hexagonal Ni₃In / PBEsol, quasi-harmonic to first order / direction-averaged linear CTE at room temperature from PBEsol 12.6 10⁻⁶/K / average linear thermal expansion coefficient from 300 to 1000 K calculated with PBEsol 13.3 10⁻⁶/K / mode-averaged Grüneisen parameter at room temperature calculated with the PBEsol functional 2.01 / thermal pressure coefficient αK_T at room temperature (PBEsol) 6.44 MPa/K
Mg₂Si (dimagnesium silicide) (Fm3̄m) / PBEsol, quasi-harmonic to first order / direction-averaged linear CTE at room temperature from PBEsol 14.5 10⁻⁶/K / average linear thermal expansion coefficient from 300 to 1000 K calculated with PBEsol 15.6 10⁻⁶/K / mode-averaged Grüneisen parameter at room temperature calculated with the PBEsol functional 1.34 / thermal pressure coefficient αK_T at room temperature (PBEsol) 2.37 MPa/K; vs measured: linear thermal expansion coefficient 14.8 10⁻⁶/K (CaF2 type), Grüneisen parameter 1.17 (polycrystal, 295 K, macroscopic value from thermal expansion and calorimetry)
CrZn₅ (Cmmm) / PBEsol, quasi-harmonic to first order / direction-averaged linear CTE at room temperature from PBEsol 20.3 10⁻⁶/K / mode-averaged Grüneisen parameter at room temperature calculated with the PBEsol functional 2.01 / thermal pressure coefficient αK_T at room temperature (PBEsol) 5.87 MPa/K
La₂NiTiO₆ (P2₁/c) / PBEsol, quasi-harmonic to first order / direction-averaged linear CTE at room temperature from PBEsol 7.7 10⁻⁶/K / average linear thermal expansion coefficient from 300 to 1000 K calculated with PBEsol 9.0 10⁻⁶/K / mode-averaged Grüneisen parameter at room temperature calculated with the PBEsol functional 1.32 / thermal pressure coefficient αK_T at room temperature (PBEsol) 3.76 MPa/K
ordered Zr₀.₅Ti₂.₅N₂ (C2/m) / PBEsol, quasi-harmonic to first order / direction-averaged linear CTE at room temperature from PBEsol 5.9 10⁻⁶/K / average linear thermal expansion coefficient from 300 to 1000 K calculated with PBEsol 7.3 10⁻⁶/K / mode-averaged Grüneisen parameter at room temperature calculated with the PBEsol functional 1.33 / thermal pressure coefficient αK_T at room temperature (PBEsol) 3.67 MPa/K
L10 CoPt (P4/mmm) / PBEsol, quasi-harmonic to first order / direction-averaged linear CTE at room temperature from PBEsol 10.03 10⁻⁶/K / average linear thermal expansion coefficient from 300 to 1000 K calculated with PBEsol 10.6 10⁻⁶/K / mode-averaged Grüneisen parameter at room temperature calculated with the PBEsol functional 2.35 / thermal pressure coefficient αK_T at room temperature (PBEsol) 7.34 MPa/K; vs measured: CoPt (phase not stated): linear thermal expansion coefficient 9.3 10⁻⁶/K (273 to 373 K)
Fe3Ni2 (I4/mmm) / PBEsol, quasi-harmonic to first order / direction-averaged linear CTE at room temperature from PBEsol 10.5 10⁻⁶/K / average linear thermal expansion coefficient from 300 to 1000 K calculated with PBEsol 11.1 10⁻⁶/K / mode-averaged Grüneisen parameter at room temperature calculated with the PBEsol functional 1.74 / thermal pressure coefficient αK_T at room temperature (PBEsol) 6.15 MPa/K
CoNiSi₄ (R3̄m) / PBEsol, quasi-harmonic to first order / direction-averaged linear CTE at room temperature from PBEsol 8.8 10⁻⁶/K / average linear thermal expansion coefficient from 300 to 1000 K calculated with PBEsol 10.1 10⁻⁶/K / mode-averaged Grüneisen parameter at room temperature calculated with the PBEsol functional 1.70 / thermal pressure coefficient αK_T at room temperature (PBEsol) 4.68 MPa/K
FeCoSi₂ (P2₁) / PBEsol, quasi-harmonic to first order / direction-averaged linear CTE at room temperature from PBEsol 7.5 10⁻⁶/K / average linear thermal expansion coefficient from 300 to 1000 K calculated with PBEsol 8.27 10⁻⁶/K / mode-averaged Grüneisen parameter at room temperature calculated with the PBEsol functional 1.55 / thermal pressure coefficient αK_T at room temperature (PBEsol) 5.14 MPa/K